An As dopant on an Al site (As_{Al}) in Ti2AlN MAX phase (site fraction 1/8) was studied in SevenNet-l3i5 (machine-learned potential), where its substitutional energy equals -0.44 eV.

Within DFT-PBEsol, the (10-10) surface of Ti6MnP2 (space group P-62m, #189) (11.7 Å slab) is found to have a workfunction of 3.78 eV.

The (0001) surface of Mg4PdZn2 (space group R-3m, #166) (14.4 Å slab) was studied in DFT-r2SCAN, where its calculated E_g equals 0.00 eV.

Within DFT-HSE06, a neutral W vacancy in V3WMo4 (space group P4/mmm) (32-atom cell) is found to have a N(E) within ~0.4 eV of E_F of 0.589 states/eV per atom.

A neutral Zr vacancy (V_{Zr}) (next to 6 S) in Zr2Sn3S5Se5 (space group P3m1, #156) (periodic cell with 45 atoms) was studied in r²SCAN+D3(BJ), where its average outward relaxation of the first-neighbor shell around the defect equals 0.319 Å and its maximum displacement of a host atom from its unrelaxed position equals 0.987 Å.

Au2Ag7PdSn2 (space group Cm, #8) was studied in DFT-PBEsol, where its ΔH_f equals -0.08 eV per atom.

Within DFT-r2SCAN, a neutral Ag vacancy (V_{Ag}) in Ba8AuAg3 (space group R-3m, #166) (periodic cell with 24 atoms) is found to have an average outward relaxation of the first-neighbor shell around the defect of 0.045 Å and a maximum displacement of a host atom from its unrelaxed position of 0.051 Å.

HfZr4TiN6 (space group P3m1) was studied in r²SCAN+rVV10, where its N(E) within ~0.4 eV of E_F equals 0.330 states/eV per atom.

The (100) surface of LaRhAsF (space group P4/nmm, #129) (12.0 Å slab) was studied in MS-B86bl, where its workfunction equals 3.37 eV.

Within DFT-HSE06, MnCoTe2 (space group P-4m2) (remark: doubtful) is found to have a magnetic moment of 0.50 μB per atom.

Ag2TeI6 (space group P-31m, #162) was studied in r²SCAN+D3(BJ) (remark: doubtful), where its electron effective mass equals 0.56 m_e.

Within DFT-r2SCAN, ZrNi2Cu3 (space group Cmmm) is found to have a N(E) within ~0.4 eV of E_F of 0.582 states/eV per atom.

Within rev-vdW-DF2, LaHg2 (space group P6/mmm, #191) is found to have a N(E) within ~0.2 eV of E_F of 0.800 states/eV per atom and a ⟨v_F⟩ of 5.120 10⁵ m/s.

Within DFT-HSE06, the (11-20) surface of CsScCdBr6 (space group P312, #149) (10.5 Å slab) (remark: doubtful: it includes the strain energy of another functional's geometry) is found to have a surface energy σ of 0.13 J m-2.

Within DFT-PBEsol, Zr2Ni2Sn (space group P42/mnm, #136) is found to have an average volume per atom of 16.6 Å3/atom. Experiment gives Zr2Ni2Sn (P4/mbm) a volume of 17.05 Å³/atom (diffraction).

Within DFT-HSE06, a Zr dopant on a Hf site (Zr_{Hf}) (next to 1 C and 4 N) in Hf8C3N4 (space group C2/m, #12) (site fraction 1/16) is found to have a N(E) within ~0.4 eV of E_F of 0.186 states/eV per atom.